Q: What does PET-OMat-S (machine-learned potential) give for hexagonal SnPt (+1.5% biaxial strain in the (0001) plane, other dimensions held) (remark: without LO-TO splitting)?
A: The maximum zone-center phonon frequency (no LO-TO splitting) is 175 cm⁻¹.

Task: estimate the r2SCAN+D3(BJ) result for TiZr2S3Se3 in P3m1 (remark: without LO-TO splitting).
Answer: maximum zone-center phonon frequency (no LO-TO splitting) 342 cm⁻¹

Task: estimate the PBEsol result for rhombohedral Mg4SiGe in #166 (remark: without LO-TO splitting).
Answer: maximum zone-center phonon frequency (no LO-TO splitting) 284 cm⁻¹

Q: What does PBEsol give for tetragonal Al3Ir2Mg in #123 (remark: without LO-TO splitting)?
A: The maximum zone-center phonon frequency (no LO-TO splitting) is 405 cm⁻¹.

Q: What does r2SCAN give for orthorhombic PbCdGeO4 in #26 (-0.8% biaxial strain in the (100) plane) (remark: without LO-TO splitting)?
A: The maximum zone-center phonon frequency (no LO-TO splitting) is 543 cm⁻¹.

Task: estimate the PET-OMAD-S (machine-learned potential) result for orthorhombic In2S2Se in #44 (remark: without LO-TO splitting).
Answer: maximum zone-center phonon frequency (no LO-TO splitting) 294 cm⁻¹

Q: What does r2SCAN give for orthorhombic PbAl3Ta2 in #69 (remark: without LO-TO splitting)?
A: The maximum zone-center phonon frequency (no LO-TO splitting) is 360 cm⁻¹.

Q: What does r2SCAN give for LaVO4 in Pban (remark: without LO-TO splitting)?
A: The maximum zone-center phonon frequency (no LO-TO splitting) is 821 cm⁻¹.
Measurements on LaVO4 (monoclinic monazite, P21/c) find a highest zone-centre phonon of 874.1 cm⁻¹ (powder, 300 K, Raman spectroscopy).

Q: What does PBEsol give for tetragonal Al2GaInN4 in #111 (at 5 GPa) (remark: without LO-TO splitting)?
A: The maximum zone-center phonon frequency (no LO-TO splitting) is 688 cm⁻¹.

Q: What does MACE-MPA-0 (machine-learned potential) give for tetragonal Al2Ru3TaTi4 in #99 (remark: without LO-TO splitting)?
A: The maximum zone-center phonon frequency (no LO-TO splitting) is 317 cm⁻¹.

Task: estimate the PBEsol result for hexagonal BiInO2 in #194 (-3.6% biaxial strain in the (11-20) plane, other dimensions held) (remark: without LO-TO splitting).
Answer: maximum zone-center phonon frequency (no LO-TO splitting) 581 cm⁻¹

Task: estimate the PET-OMat-S (machine-learned potential) result for tetragonal Ga2IrRuSr in #119 (remark: without LO-TO splitting).
Answer: maximum zone-center phonon frequency (no LO-TO splitting) 240 cm⁻¹

Task: estimate the HSE06+D3(BJ) result for monoclinic In4TeSe2S in #8 (-4.5% biaxial strain in the (100) plane, other dimensions held) (remark: without LO-TO splitting).
Answer: maximum zone-center phonon frequency (no LO-TO splitting) 311 cm⁻¹

Q: What does PET-OMat-S (machine-learned potential) give for tetragonal Ir2FeTa in #119 (on the lattice of CrFeIr2) (remark: without LO-TO splitting)?
A: The maximum zone-center phonon frequency (no LO-TO splitting) is 265 cm⁻¹.

Q: What does r2SCAN give for tetragonal Au2Zr3Hf in #99 (remark: without LO-TO splitting)?
A: The maximum zone-center phonon frequency (no LO-TO splitting) is 209 cm⁻¹.

Q: What does r2SCAN give for orthorhombic nickel diselenide (remark: without LO-TO splitting)?
A: The maximum zone-center phonon frequency (no LO-TO splitting) is 210 cm⁻¹.

Task: estimate the PBEsol result for trigonal Rh2Al3 in #164 (remark: without LO-TO splitting).
Answer: maximum zone-center phonon frequency (no LO-TO splitting) 350 cm⁻¹

Q: What does PET-OMat-S (machine-learned potential) give for tetragonal ZnPd5V in #123 (remark: without LO-TO splitting)?
A: The maximum zone-center phonon frequency (no LO-TO splitting) is 235 cm⁻¹.

Q: What does PBEsol give for triclinic In2Rb2SiGe3O12 in #1 (remark: without LO-TO splitting)?
A: The maximum zone-center phonon frequency (no LO-TO splitting) is 942 cm⁻¹.

Q: What does vdW-DF-cx give for CuAu-ordered copper aluminum diselenide (-0.8% uniaxial strain along [110]) (remark: without LO-TO splitting)?
A: The maximum zone-center phonon frequency (no LO-TO splitting) is 374 cm⁻¹.

Q: What does PET-MAD-S 1.6 (machine-learned potential) give for tetragonal GaNbY in #129 (remark: without LO-TO splitting)?
A: The maximum zone-center phonon frequency (no LO-TO splitting) is 205 cm⁻¹.

Task: estimate the PBEsol result for tetragonal ScBiO2S in #99 (remark: without LO-TO splitting).
Answer: maximum zone-center phonon frequency (no LO-TO splitting) 533 cm⁻¹

Q: What does r2SCAN give for MnAu2Ga in Fm-3m (+2.4% uniaxial strain along [110]) (remark: without LO-TO splitting)?
A: The maximum zone-center phonon frequency (no LO-TO splitting) is 169 cm⁻¹.

Task: estimate the r2SCAN result for YRh2Sn in I4/mmm (+3% shear strain between [110] and [001]) (remark: without LO-TO splitting).
Answer: maximum zone-center phonon frequency (no LO-TO splitting) 211 cm⁻¹

Task: estimate the PBEsol result for shirokshinite (Mg2NaKSi4O10F2) (-3% uniaxial strain along [100]) (remark: without LO-TO splitting).
Answer: maximum zone-center phonon frequency (no LO-TO splitting) 1125 cm⁻¹

Task: estimate the PBEsol result for orthorhombic CuIr2Sc3 in #65 (remark: without LO-TO splitting).
Answer: maximum zone-center phonon frequency (no LO-TO splitting) 277 cm⁻¹

Q: What does r2SCAN+rVV10 give for monoclinic WZnS4 in #15 (remark: without LO-TO splitting)?
A: The maximum zone-center phonon frequency (no LO-TO splitting) is 457 cm⁻¹.

Q: What does MACE-MPA-0 (machine-learned potential) give for tetragonal Al2PtRh in #123 (remark: without LO-TO splitting)?
A: The maximum zone-center phonon frequency (no LO-TO splitting) is 285 cm⁻¹.

Q: What does r2SCAN give for tetragonal GaAuMg4 in #97 (remark: without LO-TO splitting)?
A: The maximum zone-center phonon frequency (no LO-TO splitting) is 264 cm⁻¹.

Q: What does r2SCAN give for monoclinic InMgTlI2Br4 in #5 (on the lattice of TlCdInI2Br4) (remark: without LO-TO splitting)?
A: The maximum zone-center phonon frequency (no LO-TO splitting) is 220 cm⁻¹.

Q: What does HSE06 give for K2V2Br5Cl in Amm2 (on the lattice of Rb2V2Br5Cl) (remark: without LO-TO splitting)?
A: The maximum zone-center phonon frequency (no LO-TO splitting) is 289 cm⁻¹.

Task: estimate the r2SCAN result for tetragonal ZrHfGe2O8 in #119 (-3% biaxial strain in the (100) plane) (remark: without LO-TO splitting).
Answer: maximum zone-center phonon frequency (no LO-TO splitting) 988 cm⁻¹